DFT results

Cu4ZrS4 (space group I-42m)
functional: DFT-HSE06
calculated band gap: 2.8 eV

C11H9ClN2O4 (space group P-1)
functional: DFT-HSE06
calculated band gap: 2.2 eV

NaAgPtBr6 (space group P-31c)
functional: r2SCAN+rVV10
calculated band gap: 1.2 eV

RbMnHP3O10 (space group C2)
functional: DFT-HSE06
calculated band gap: 2.9 eV

Rb2KAlF6 (space group Fm-3m)
functional: DFT-r2SCAN
calculated band gap: 7.6 eV

TlMnHfS3 (space group Cmcm)
functional: DFT-r2SCAN
calculated band gap: 0.0 eV

Nb2Fe3Ir (space group R-3m)
functional: DFT-r2SCAN
calculated band gap: 0.0 eV

Sr2MnV2O8(OH) (space group P21)
functional: r2SCAN+U
calculated band gap: 1.1 eV

Sr2ScTaO6 (space group C2/m)
functional: DFT-HSE06
calculated band gap: 5.0 eV

Sc2NiSi2 (space group C2/m)
functional: DFT-HSE06
calculated band gap: 0.0 eV

Fe3At8 (space group C2/m)
functional: r2SCAN+rVV10
calculated band gap: 0.9 eV

SrMnNb2N4 (space group Cmcm)
functional: DFT-HSE06
calculated band gap: 0.0 eV

SrAs2 (space group P21/c)
functional: DFT-HSE06
calculated band gap: 1.1 eV

La2ZnO4 (space group C2/m)
functional: DFT-HSE06
calculated band gap: 4.6 eV

RbBaInP2 (space group C2/m)
functional: DFT-HSE06
calculated band gap: 1.0 eV

Li5IrO4 (space group C2/m)
functional: DFT-r2SCAN
calculated band gap: 0.4 eV

AgCu2SiS4 (space group I-42m)
functional: DFT-HSE06
calculated band gap: 0.0 eV

CsTlCoCl4 (space group P21/m)
functional: DFT-HSE06
calculated band gap: 4.2 eV

TlBaClF4 (space group C2/m)
functional: DFT-r2SCAN
calculated band gap: 3.5 eV

BaPdNpTe3 (space group P21/m)
functional: DFT-HSE06
calculated band gap: 0.0 eV

Zr3Ru2Si4 (space group C2/m)
functional: DFT-HSE06
calculated band gap: 0.0 eV

CsIn3Cl8 (space group P-3m1)
functional: DFT-HSE06
calculated band gap: 3.5 eV

BiSbTe2 (space group P3m1)
functional: DFT-HSE06
calculated band gap: 0.0 eV

ordered ZnSe0.8S0.2 (space group R3m)
functional: GW (G₀W₀@r2SCAN)
calculated band gap: 2.8 eV
experiment: ZnSe0.8S0.2 (P63mc): band gap = 2.84 eV (nanostructure, UV-vis absorption edge)